Simulation summary

CdHg$_{2}$Te$_{4}$Zn [P$\bar{4}$m2], -2% biaxial strain in the (110) plane / GW (G₀W₀@HSE06) / computed VBM–CBM gap 0.90 eV
CsTe$_{2}$V [C2/c] / r²SCAN (remark: doubtful: the gap is so narrow that the bands may be crossed or inverted) / computed VBM–CBM gap 0.11 eV
Cr3Si-type PtV$_{3}$, -0.75% uniaxial strain along [110] / HSE / computed VBM–CBM gap 0.00 eV; vs measured: unstrained PtV3 (A15, Pm-3n): band gap = 0 eV (a metal, no gap)
As$_{2}$Nb [C2/m], +1% biaxial strain in the (001) plane / r2SCANh+SOC (remark: doubtful) / computed VBM–CBM gap 0.15 eV; vs measured: unstrained As2Nb (C2/m): band gap = 0 eV (a metal, no gap)
Ru$_{2}$TaV [P4/mmm], on the lattice of ZrVRu2 / DFT-LDA / computed VBM–CBM gap 0.00 eV
Pd7In [I4/mmm], +3% uniaxial strain along [100] / HSE / computed VBM–CBM gap 0.00 eV
CuLa$_{2}$LiO$_{2}$S$_{2}$ [P$\bar{4}$m2], +1.6% biaxial strain in the (100) plane / GW (G₀W₀@HSE06) / computed VBM–CBM gap 3.44 eV
Ni$_{5}$PTi [P4/mmm] / mBEEF / computed VBM–CBM gap 0.00 eV